DFT results

Crystal, Functional, Remark, Highest zone-center phonon frequency [cm-1], experiment
willemite-II N₄Si₃, PBE, without LO-TO splitting, 906, "N4Si3 (beta, P63/m): highest zone-centre phonon = 1045 cm⁻¹ (ceramic, 300 K, micro-Raman)"